orthorhombic LiMn2Zn2P3 (Imm2)
functional: DFT-HSE06
theoretical least direct gap: 1.65 eV

RbCuSe (Cmcm)
functional: DFT-r2SCAN
theoretical band gap: 1.9 eV

rhombohedral ordered TaTe0.5Se1.5 (R3m)
functional: optB86b-vdW
volume: 23 Å³ per atom

cubic PtBe (P213)
functional: DFT-r2SCAN
bulk modulus: 207 GPa

Na2AgBi (Cmcm)
functional: r2SCAN+rVV10
volume: 27 Å³ per atom

Ba2CrOsO6 (R3m)
functional: DFT-r2SCAN
magnetic moment: 0.0 μB per atom

monoclinic LuHfNbO6 (Cc)
functional: DFT-HSE06
volume: 12 Å³ per atom

palmierite-type Ba3Nb2O8 (R-3m)
functional: G0W0 from r2SCAN
theoretical excess of the least direct gap over the band gap by G0W0, before the exciton: 0.09 eV

monoclinic Ba2HgO2I2 (C2/m)
functional: DFT (LDA)
density: 6.70 g/cm³

rhombohedral GdSiTe3 (R-3)
functional: r2SCAN+rVV10
density: 5.62 g/cm³
cohesive energy: 4.19 eV/atom

monoclinic Cs2PoF6 (C2/m)
functional: DFT-HSE06
volume: 23 Å³ per atom

trigonal Li5Mg2P3 (P-3m1)
functional: LAK
volume: 16 Å³ per atom

orthorhombic KSrCd4 (Imm2)
functional: DFT-r2SCAN
density: 5.35 g/cm³
energy above competing phases: 20 meV/atom
cohesive energy: 1.37 eV/atom
states at Fermi level: 0.67 per eV per atom

tetragonal RbMgP (P4/nmm)
functional: DFT-HSE06
magnetic moment: 0.0 μB per atom

orthorhombic Li3TaO4 (Pmn21)
functional: an optimally tuned hybrid (PBE-based, with a spin-orbit correction)
theoretical excess of the least direct gap over the band gap, by the optimally tuned hybrid: 0.23 eV

triclinic Mn3O5 (P-1)
functional: PBE+U
volume: 11 Å³ per atom

monoclinic Li2FeO3 (C2/m)
functional: r2SCAN+U
magnetic moment: 0.3 μB per atom

cubic Th3Bi4 (I-43d)
functional: DFT-r2SCAN
volume: 32 Å³ per atom

monoclinic Tl2Sn2S5 (C2/c)
functional: r2SCAN+rVV10
volume: 26 Å³ per atom
measured: volume 25.97 Å³/atom (diffraction)

orthorhombic CuAuCl4 (Pccm)
functional: r2SCAN+D4
volume: 25 Å³ per atom

tetragonal Cs3Zn2F7 (I4/mmm)
functional: r2SCAN+rVV10
density: 5.45 g/cm³
energy above competing phases: 12 meV/atom
cohesive energy: 3.86 eV/atom

Cs2AgBiBr6 double perovskite
functional: DFT-HSE06
theoretical band gap: 2.1 eV
measured: band gap 1.95 eV (double perovskite, single crystal, indirect)

ZnNi2(BO3)2 (Pnnm)
functional: r2SCAN+U
density: 4.91 g/cm³
energy above competing phases: 40 meV/atom

orthorhombic RbCuSb2Se4 (Cmcm)
functional: r2SCAN+rVV10
volume: 27 Å³ per atom